DFT results

Calculations on WPF (P-6m2) with LDA yield a density of states within about 0.2 eV of the Fermi energy of 0.903 states/eV per atom.

Calculations on HfTiSi2N4O2 (P1) with PBE yield a reciprocal of the direction-averaged inverse hole effective mass of 1.387 m₀.

Calculations on CdSeO4 (Cmcm) (under uniaxial strain of +0.75% in the [100] direction) with r2SCAN yield a volume per atom of 14.3 Å^3/atom.

With rev-vdW-DF2, we obtain for TaNb2C3 (Immm) (under uniaxial strain of -2.25% in the [001] direction) a calculated band gap E_g of 0.00 eV.

Calculations on AlNbO4 (P-4m2) with PBE yield a calculated minimum direct energy gap of 2.103 eV.

With PBE0, we obtain for GaAlN2 (P3m1) (+3% [0001] uniaxial strain, lateral dimensions fixed) a calculated minimum direct energy gap of 4.562 eV.

With PBEsol, we obtain for wurtzite MgSe (P63mc) (+1.8% shear strain between [0001] and [11-20]) (remark: without LO-TO splitting) a highest phonon wavenumber at q = 0 (without LO–TO splitting) of 289 cm-1.

With PBE, we obtain for TaNb3C3 (R3m) ((0001) plane strained biaxially by +0.5%) a density of states within about 0.2 eV of the Fermi energy of 0.355 states/eV per atom, a strain energy E_s of 1.032 meV atom⁻¹ and a half-trace of the in-plane stress tensor (compression negative) of 2.630 GPa.

Calculations on Ba2SrTi3O9 (Cmmm) ((001) plane strained biaxially by -2%) with rigid-ion Morse (force field) yield a strain energy E_s of 7.430 meV atom⁻¹ and a half-trace of the in-plane stress tensor (compression negative) of -4.878 GPa.

With vdW-DF-cx, we obtain for ZrTiSi2 (Cmmm) a volume per atom of 16.2 Å^3/atom.

With SevenNet-0 (machine-learned potential), we obtain for HfZr3O8 (P-4m2) (-0.8% biaxial strain in the (110) plane) a strain energy E_s of 1.545 meV atom⁻¹ and a half-trace of the in-plane stress tensor (compression negative) of -2.695 GPa.

With PBE, we obtain for B32 NaTl a volume per atom of 28.4 Å^3/atom. When NaTl (Fd-3m) is measured, the volume is 25.97 Å³/atom (diffraction).

With LDA, we obtain for ScIn3N4 (Pm-3m) a ν (Hill average) of 0.249, an isotropic aggregate V_P of 6.802 km/s, a shear sound speed (polycrystalline) of 3.932 km/s and a Debye characteristic temperature from elastic data of 566.9 K.

Calculations on MoSeTe (R3m) with r2SCAN+rVV10 yield an electron effective mass of 0.49 m₀.

Calculations on orthorhombic PtSi (Pnma) (at 6 GPa) with LDA yield a density of states within about 0.2 eV of the Fermi energy of 0.223 states/eV per atom.

With PBE+U, we obtain for Cs2MnHgF6 (I4/mmm) a volume per atom of 18.5 Å^3/atom.